ZnIn2Se4 (space group I-4); r2SCAN; optical dielectric constant calculated with r2SCAN: 6.87; vs measured: ZnIn2Se4 (I-4): electronic permittivity = 6.84 (film, nanostructure, transmittance and reflectance)
TiWB (space group Cmcm), (101) surface; r2SCAN; vacuum work function: 4.67 eV
rhodarsenide (Rh2As), interstitial hydrogen atom (H_i); r2SCAN; H binding energy (one added atom): -0.52 eV; volume occupied by a single inserted H atom: 6.0 Å³; change in total magnetic moment of the cell on adding one H atom: 0.00 Bohr magnetons
monoclinic ScAl3N4 (space group Cm), nitrogen-site tin (Sn_N); r2SCAN, against HSE06's band edges; peak emission energy E_em of the defect: 2.66 eV; classical capture barrier: 3.39 eV
In2SnTe (space group I-42d); the study of doping limits (r2SCAN, against HSE06's band edges); n-type dopability limit below the conduction-band minimum (CBM): -0.53 eV; p-type Fermi level limit above E_v: 0.11 eV; higher of the two doping limits, each measured into the gap from its band edge: 0.11 eV
inverse spinel Zn2SnO4 (space group Imma), interstitial chlorine atom (Cl_i); r2SCAN (remark: with the framework broken); Cl binding energy (one added atom): -4.03 eV
orthorhombic Ca2InN (space group Cmcm); r2SCAN; degree of elongation of the equilibrium particle shape: 1.05; Wulff shape flatness: 1; fractional area of the dominant set of symmetry-equivalent faces on the Wulff polyhedron: 53 %; ⟨γ⟩_Wulff: 0.70 J m⁻²; nanoparticle formation energy (size 5 nm): -0.706 eV atom⁻¹; Wadell sphericity of the Wulff polyhedron: 0.87
monoclinic In2HfS3 (space group P2_1/m); r2SCAN+rVV10 (remark: no self-trapped carrier was found); energy gain upon hole self-trapping: 0.00 eV
triclinic Ag2HgSnTe2Se2 (space group P1); r2SCAN+rVV10; ρ_calc: 6.49 g/cm³; energy relative to competing phases: 37 meV atom⁻¹; cohesion energy: 2.82 eV atom⁻¹
triclinic Y6Bi17NbO36 (space group P1); r2SCAN; formation energy from the elements: -1.94 eV atom⁻¹
Sc5Pb3 (space group P63/mcm), (0001) surface; r2SCAN; vacuum work function: 2.94 eV
orthorhombic Ir2Si (space group Pnma); PBEsol; atomic volume: 13.3 Å³ per atom
monoclinic BaSn2Bi (space group Cm); r2SCAN+rVV10; formation energy from the elements: -0.55 eV atom⁻¹
double perovskite Ba2MgWO6; r2SCAN+rVV10; formation energy from the elements: -3.08 eV atom⁻¹
orthorhombic Y2SnSb (space group Cmcm); r2SCAN+rVV10; formation energy from the elements: -1.13 eV atom⁻¹
MoRhP (space group Pnma), (100) surface; r2SCAN; surface energy per unit area: 2.25 J m⁻²
monoclinic Hf3ZrN (space group Cm), (20-1)-oriented surface; r2SCAN; surface energy per unit area: 2.19 J m⁻²
cubic Co10GaB3 (space group Fm-3m), interstitial nitrogen atom (N_i); r2SCAN; N binding energy (one added atom): -0.95 eV; volume occupied by a single inserted N atom: 7.0 Å³; change in total magnetic moment of the cell on adding one N atom: 0.91 Bohr magnetons
monoclinic Li3BiBr6 (space group C2); r2SCAN+rVV10; modulus of elasticity in shear: 12 GPa; E-modulus: 29 GPa
stannite Cu2CdGeSe4; r2SCAN+rVV10; atomic volume: 22.8 Å³ per atom
rhombohedral Hf4BN2 (space group R-3m), (10-17)-oriented surface; RPBE (remark: on (10−17), next to Hf, at a higher saddle than the lowest, with the bond at 1.87 Å); RPBE transition-state energy for CO dissociation: -1.536 eV
monoclinic Sr2Hf3O8 (space group C2/m); G0W0@r2SCAN (with r2SCAN's spin-orbit coupling added); theoretical spin-orbit-corrected G0W0 minimum direct gap: 6.95 eV; theoretical G0W0+SOC direct–fundamental gap difference: 0.20 eV
tetragonal AgPN2 (space group I-42d), (100)-oriented surface; r2SCAN; surface energy per unit area: 1.64 J m⁻²
Ba2Sr(AsO4)2 (space group R-3m); r2SCAN; formation energy from the elements: -2.51 eV atom⁻¹